Crystal, Space group, System, experiment, Functional, Result
K₂LiCuSi₄, "Ama2, no. 40", -, -, r2SCAN, volume 26.3 Å^3/atom
ZrCuP, P63/mmc, -, -, "a learned potential, which relaxed it where DFT didn't", MLFF-relaxed volume 14.98 Å^3/atom; ML-potential formation energy at its own relaxed geometry -0.879 eV atom⁻¹; energy above the hull after geometry optimization with a machine-learning force field alone 140 meV per atom
CsInSiS₄, "C2, no. 5", -, -, HSE06, calculated bandgap 4.15 eV
NaTaSe2, P63/mmc, -, -, HSE06, "calculated smallest direct band-gap energy Eg,dir 1.65 eV"
ScNiP, "F4̄3m, no. 216", -, -, r2SCAN, calculated Kane energy at the minimum direct band gap 1.37 eV; calculated absorption onset offset E_onset − Eg 0.73 eV
BaCaPt, "Pnma, no. 62", -, -, PBEsol, volume 29.3 Å^3/atom
NaBaSiP₂, "Fmmm, no. 69", -, -, r2SCAN, heat of formation -0.65 eV atom⁻¹
LuBi₂ScO₆, "R3, no. 146", -, -, HSE06, "calculated smallest direct band-gap energy Eg,dir 4.35 eV"
SrMoO₄ (strontium molybdate(VI)), "P4/nbm, no. 125", -, -, r2SCAN+rVV10, calculated bandgap 3.59 eV
LuCuZnIn, "F4̄3m, no. 216", -, -, r2SCAN, net spin moment 0.00 μ_B/atom
TlSb, Fm-3m, -, -, r2SCAN, net spin moment 0.00 μ_B/atom
Sr₄NiPdCu₂, "Pm, no. 6", -, -, r2SCAN, heat of formation -0.20 eV atom⁻¹
KPt₅(CN)₁₁, "C2, no. 5", -, -, "HSE06, on the structure from r2SCAN", electronic contribution to the relative permittivity at the HSE06 level 3.15
TlCuO, Cmcm, -, -, r2SCAN+rVV10, net spin moment 0.00 μ_B/atom
Li₂Ba₂CeO₅, "C2/m, no. 12", -, -, r2SCAN, heat of formation -2.87 eV atom⁻¹
Pd₂CuZn, "Fm3̄m, no. 225", -, -, r2SCAN, net spin moment 0.00 μ_B/atom
K₆Zn₂O₅, "I4̄2m, no. 121", -, -, r2SCAN, heat of formation -1.31 eV atom⁻¹
PbTiO₃ (lead titanium oxide), "R3m, no. 160", -, -, HSE06, calculated bandgap 3.55 eV
Ti₂Sn, "P6₃/mmc, no. 194", -, -, "PBEsol, quasi-harmonic to first order", "average linear thermal expansion coefficient at 300 K (PBEsol) 10.9 10⁻⁶/K; average linear thermal expansion coefficient from 300 to 1000 K calculated with PBEsol 11.8 10⁻⁶/K; mode-averaged Grüneisen parameter at 300 K calculated with the PBEsol functional 1.81; αV BT (300 K, PBEsol) 4.01 MPa/K"
NaNbO3, R3m, -, -, "r2SCAN, of the electrons alone, at long wavelengths", optical index n 2.177; birefringence magnitude 0.092
MoNiB₂, "Pnma, no. 62", element: Ni, -, "r2SCAN, harmonic", 1D u_rms(Ni) at 298 K (r2SCAN) 0.056 angstrom
zircon-type ScAsO4, I41/amd, -, -, HSE06, calculated bandgap 6.05 eV
Tb3ONSe2, C2/m, -, -, r2SCAN, calculated density 7.52 g/cm³; decomposition energy (negative if stable) 2 meV per atom
TaOF3, Cmcm, -, -, HSE06, calculated bandgap 5.99 eV
BaMoOsP₂, "I4̄m2, no. 119", -, -, isotropic Eliashberg theory in PBEsol, isotropic Migdal–Eliashberg critical temperature 2.0 K
TlAlTe2, I4/mcm, -, -, HSE06, "calculated smallest direct band-gap energy Eg,dir 1.01 eV"
KLiZn3O4, Cm, -, -, "a calculation of effective masses (r2SCAN on HSE06's structure, without spin-orbit coupling)", lowest hole effective mass in any crystal direction 1.05 m₀; largest principal effective mass of holes 6.59 m₀; energy separation to the next band at the valence band maximum 0.05 eV; minimum CB to CB+1 separation ΔE_min around the CBM 4.07 eV; smallest energy separation to the next band among states near the valence band maximum 0.02 eV
TlSbS₂ (thallium antimony disulfide), "R3̄m, no. 166", -, TlSbS2 (P-1): volume 26.66 Å³/atom (diffraction), r2SCAN+rVV10, volume 25.5 Å^3/atom
Mg₂Hg₂In, "I4mm, no. 107", spin polarisation off, -, r2SCAN, heat of formation -0.14 eV atom⁻¹
Lu3As2Te, P63/mmc, -, -, r2SCAN+rVV10, volume 24.0 Å^3/atom
AcTeBr, Pmmn, -, -, r2SCAN+D4, min ω_opt(Γ) -17 cm⁻¹; max. Gamma-point phonon frequency (incl. LO/TO splitting) 166 cm⁻¹
Ca₄BiSbO, "I4mm, no. 107", -, -, "r2SCAN, of the electrons alone, at long wavelengths", optical index n 2.850; birefringence magnitude 0.102